## MnZn4S5 (P3m1), -2.4% biaxial strain in the (11-20) plane
DFT-PBE results
length of lattice vector a: 3.824 Å
lattice parameter c: 31.01 Å
D_calc: 3.942 g/cm3
average nearest-neighbor distance ⟨dNN⟩: 2.339 Å
shortest Mn nearest-neighbour distance: 2.376 Å
d_max from Mn to its first coordination shell: 2.386 Å

## BaCaTi2O6 (Imm2), +1% biaxial strain in the (100) plane
DFT-PBEsol results
length of lattice vector a: 5.534 Å
cell parameter along the b axis: 7.880 Å
lattice parameter c: 5.705 Å
D_calc: 4.927 g/cm3
average nearest-neighbor distance ⟨dNN⟩: 2.018 Å
shortest O nearest-neighbour distance: 1.853 Å

## InGaCuO4 (R3m), +0.75% uniaxial strain along [11-20]
DFT-PBE results
length of lattice vector a: 3.424 Å
lattice parameter c: 24.85 Å
D_calc: 6.127 g/cm3
average nearest-neighbor distance ⟨dNN⟩: 1.996 Å
shortest Cu nearest-neighbour distance: 1.989 Å
d_max from Cu to its first coordination shell: 2.158 Å

## PbCaZr2O6 (P4/mmm, tetragonal)
DFT-r2SCAN results
length of lattice vector a: 4.133 Å
lattice parameter c: 8.274 Å
D_calc: 6.177 g/cm3
average nearest-neighbor distance ⟨dNN⟩: 2.227 Å

## SnWS4 (Imma, orthorhombic)
DFT-PBE results
length of lattice vector a: 6.776 Å
cell parameter along the b axis: 7.777 Å
lattice parameter c: 10.84 Å
D_calc: 5.009 g/cm3
average nearest-neighbor distance ⟨dNN⟩: 2.447 Å
shortest S nearest-neighbour distance: 2.378 Å

## BaSrTi2O6 (Pmm2), +0.8% uniaxial strain along [001]
DFT-r2SCAN results
length of lattice vector a: 3.933 Å
cell parameter along the b axis: 5.618 Å
lattice parameter c: 5.671 Å
D_calc: 5.522 g/cm3
average nearest-neighbor distance ⟨dNN⟩: 2.073 Å
shortest O nearest-neighbour distance: 1.882 Å

## Ca3SiSe (Imma, orthorhombic), -3% biaxial strain in the (001) plane
DFT-r2SCAN results
length of lattice vector a: 7.197 Å
cell parameter along the b axis: 11.06 Å
lattice parameter c: 7.504 Å
D_calc: 2.527 g/cm3
average nearest-neighbor distance ⟨dNN⟩: 2.838 Å
shortest Si nearest-neighbour distance: 2.924 Å

## CdZnTe2 (Cm), +3% biaxial strain in the (001) plane
DFT-r2SCAN results
length of lattice vector a: 17.07 Å
cell parameter along the b axis: 4.592 Å
lattice parameter c: 7.660 Å
D_calc: 5.493 g/cm3
average nearest-neighbor distance ⟨dNN⟩: 2.723 Å
shortest Cd nearest-neighbour distance: 2.837 Å

## Ga2TeSe (P-6m2, hexagonal), -1.2% biaxial strain in the (0001) plane
PBE+D3(BJ) results
length of lattice vector a: 3.890 Å
lattice parameter c: 16.35 Å
D_calc: 5.363 g/cm3
average nearest-neighbor distance ⟨dNN⟩: 2.504 Å
shortest Te nearest-neighbour distance: 2.627 Å
d_max from Te to its first coordination shell: 2.627 Å

## Ba2SrTi3O9 (P4mm, tetragonal)
DFT-PBEsol results
length of lattice vector a: 3.940 Å
lattice parameter c: 12.01 Å
D_calc: 5.789 g/cm3
average nearest-neighbor distance ⟨dNN⟩: 2.080 Å
shortest Ba nearest-neighbour distance: 2.783 Å
d_max from Ba to its first coordination shell: 2.898 Å

## TiTaAl2 (C2/m, monoclinic), +0.75% uniaxial strain along [010]
DFT-r2SCAN results
length of lattice vector a: 11.86 Å
cell parameter along the b axis: 4.025 Å
lattice parameter c: 9.087 Å
D_calc: 7.215 g/cm3
average nearest-neighbor distance ⟨dNN⟩: 2.813 Å
shortest Ta nearest-neighbour distance: 2.812 Å

## Lu4PO4Cl (C2/m, monoclinic)
DFT-PBE results
remark: doubtful
length of lattice vector a: 13.60 Å
lattice parameter c: 7.702 Å
β angle of the conventional unit cell: 120.7 deg
average distance from the Lu site to its 4 nearest neighbors: 2.186 Å

## Pt3IrGe2Si2 (Pm)
DFT-PBEsol results
length of lattice vector a: 5.588 Å
cell parameter along the b axis: 3.627 Å
lattice parameter c: 6.027 Å
D_calc: 13.31 g/cm3
average nearest-neighbor distance ⟨dNN⟩: 2.440 Å
β angle of the conventional unit cell: 90.31 deg

## ScB3P4 (R3m), at 3 GPa
DFT-PBE results
length of lattice vector a: 3.191 Å
lattice parameter c: 37.09 Å
D_calc: 3.066 g/cm3
average nearest-neighbor distance ⟨dNN⟩: 2.031 Å
mean first-shell distance at the Sc site: 2.638 Å

## PbSnO2 (Cmc21)
rVV10 results
length of lattice vector a: 4.851 Å
cell parameter along the b axis: 5.237 Å
lattice parameter c: 11.85 Å
D_calc: 7.895 g/cm3
average nearest-neighbor distance ⟨dNN⟩: 2.194 Å

## Ba2Sn (Pnma, orthorhombic), +3% uniaxial strain along [001]
DFT-PBE results
length of lattice vector a: 8.724 Å
cell parameter along the b axis: 5.647 Å
lattice parameter c: 11.04 Å
D_calc: 4.806 g/cm3
average nearest-neighbor distance ⟨dNN⟩: 3.609 Å
shortest Ba nearest-neighbour distance: 3.570 Å

## CsKCl2 (R-3m, rhombohedral), +0.5% biaxial strain in the (0001) plane
DFT-PBEsol results
length of lattice vector a: 4.649 Å
lattice parameter c: 22.84 Å
D_calc: 2.830 g/cm3
average nearest-neighbor distance ⟨dNN⟩: 3.237 Å
shortest K nearest-neighbour distance: 3.180 Å
d_max from K to its first coordination shell: 3.180 Å

## ZrNbP (Pnma, orthorhombic), +1.2% biaxial strain in the (001) plane
DFT-PBEsol results
length of lattice vector a: 6.911 Å
cell parameter along the b axis: 3.583 Å
lattice parameter c: 8.182 Å
D_calc: 7.053 g/cm3
average nearest-neighbor distance ⟨dNN⟩: 2.599 Å
shortest Nb nearest-neighbour distance: 2.535 Å
measured: ZrNbP (Pnma): a = 6.89, b = 3.573, c = 8.358 Å (Guinier X-ray powder diffraction, on the paper's own axes)

## Al (Fm-3m), -1% uniaxial strain along [111]
DFT-PBEsol results
length of lattice vector a: 4.009 Å
D_calc: 2.781 g/cm3
average nearest-neighbor distance ⟨dNN⟩: 2.823 Å
shortest Al nearest-neighbour distance: 2.823 Å
d_max from Al to its first coordination shell: 2.847 Å
average transverse strain: 0.301 %
measured: unstrained Al (fcc, Fm-3m): a = 4.05 Å (298 K, X-ray diffraction), density = 2.7 g/cm³

## HfZrTi2S8 (P3m1, trigonal)
PBE+D3(BJ) results
length of lattice vector a: 3.503 Å
lattice parameter c: 22.45 Å
D_calc: 4.327 g/cm3
average nearest-neighbor distance ⟨dNN⟩: 2.484 Å
shortest S nearest-neighbour distance: 2.442 Å
d_max from S to its first coordination shell: 2.529 Å

## MnCuZn2 (P4/mmm)
DFT-PBE results
length of lattice vector a: 2.713 Å
lattice parameter c: 7.206 Å
D_calc: 7.804 g/cm3
average nearest-neighbor distance ⟨dNN⟩: 2.626 Å

## CeCu3GaAl (P2/m), +2.4% biaxial strain in the (010) plane
DFT (LDA) results
length of lattice vector a: 5.110 Å
cell parameter along the b axis: 4.024 Å
lattice parameter c: 5.190 Å
D_calc: 7.514 g/cm3
average nearest-neighbor distance ⟨dNN⟩: 2.573 Å
shortest Al nearest-neighbour distance: 2.516 Å

## SnSiGe2 (R3m, rhombohedral)
DFT-PBEsol results
length of lattice vector a: 4.120 Å
lattice parameter c: 20.27 Å
D_calc: 4.882 g/cm3
average nearest-neighbor distance ⟨dNN⟩: 2.464 Å

## Ge2SbAlTe5 (P3m1, trigonal), at 0.5 GPa
rev-vdW-DF2 results
length of lattice vector a: 4.170 Å
lattice parameter c: 16.79 Å
D_calc: 6.121 g/cm3
average nearest-neighbor distance ⟨dNN⟩: 2.904 Å
shortest Ge nearest-neighbour distance: 2.912 Å
d_max from Ge to its first coordination shell: 3.026 Å